GaAl3P2Sb2 in P-4m2
functional: r²SCAN
average volume per atom: 25 Å³/atom

Ge$_3$Si$_2$Sn in I-4m2, no. 119, +1% [001] uniaxial strain
functional: r²SCAN
average volume per atom: 24 Å³/atom

Hf$_3$N$_4$ in C2/m, no. 12
functional: LDA
average volume per atom: 13 Å³/atom
experiment: Hf3N4 (I-43d): volume 10.75 Å³/atom (diffraction)

Mo$_2$N$_3$TiZr$_6$ in C2/m, no. 12
functional: r2SCAN+D3(BJ)-ATM
average volume per atom: 17 Å³/atom

As$_6$In$_7$P in R3m, no. 160, -1% [11-20] uniaxial strain
functional: PBEsol
average volume per atom: 28 Å³/atom

PbGe5C2 in Pmm2
functional: r²SCAN
average volume per atom: 19 Å³/atom

Cs2KCo3Se6 in C2/m, -2.4% biaxial strain in the (100) plane
functional: HSE06
average volume per atom: 22 Å³/atom

C$_4$NbTa$_5$ in P4/m, no. 83, under an applied pressure of 6 GPa
functional: BEEF-vdW
average volume per atom: 12 Å³/atom

B$_2$Co$_2$Y in I4/mmm, no. 139
functional: GAM
remark: doubtful: it relaxed to a cell whose proportions differ from the given one's by over 8%
average volume per atom: 11 Å³/atom
experiment: volume 11.84 Å³/atom (diffraction)

Ba2TiOS3 in Immm
functional: MACE-MPA-0 (machine-learned potential)
average volume per atom: 23 Å³/atom

C$_3$GeNb$_3$Sn in R3m, no. 160
functional: PET-OMAD-S (machine-learned potential)
average volume per atom: 16 Å³/atom

IrRu$_5$ in P-62m, no. 189
functional: PET-MAD-S 1.6 (machine-learned potential)
average volume per atom: 14 Å³/atom